First-principles data

1. MgPt5Sn (P4/mmm): DFT (r2SCAN) formation energy -0.5 eV/atom
2. orthorhombic GeSe, uniaxially strained by +0.75% along [010]: hybrid DFT (HSE06) calculated band gap 1.4 eV [measured: unstrained GeSe (Pnma): band gap = 1.0 eV (single crystal, optical absorption)]
3. WHf4Se5Te5 (#156): r2SCAN+rVV10 density 7.937 g/cm³, mean distance to the nearest neighbour 2.710 Å, lattice constant a 3.785 Å, lattice constant c 32.55 Å, mean distance from the W site to its 6 nearest neighbours 2.689 Å
4. Hg2Mn2MgTe5 (#44), at the lattice parameters of MgCd2Hg2Te5: PBEsol+DMFT largest lasting moment of a d shell in the paramagnet 4.835 μB, largest instantaneous moment of a d shell 4.853 μB
5. NbZrRuN2 (#160): PET-OMat-S (machine-learned potential) bulk modulus 238 GPa
6. tetradymite (Bi2Te2S) (R-3m): HSE06+D3 volume 31 Å³/atom [measured: volume = 32.48 Å³/atom (diffraction)]
7. C12H6Se6 (#15), external pressure of 4 GPa: r2SCAN+D4 volume 12 Å³/atom [measured: C12H6Se6 (C2/c) at ambient pressure: volume = 16.01 Å³/atom (295 K, diffraction)]
8. Bi2PtCs2 (#63): revTPSS volume 41 Å³/atom
9. CdMgRb2F6 (#225), (001)-plane biaxial strain: -2%: HSE06+BSE binding energy of the lowest direct exciton 1.674 eV, refractive index at 589 nm with excitons 1.558
10. Al5CuAgRh (#156): SCAN (remark: doubtful: it includes the strain energy of another functional's geometry) formation energy -0.4 eV/atom
11. Nb2AuCuAg4Te8 (#119), external pressure of 1.5 GPa: hybrid DFT (HSE06) change in volume -6.008 %
12. Ni3Pd2PtMnFe (#6), external pressure of 4.5 GPa: DFT (PBEsol) magnetic moment 1.2 μB/atom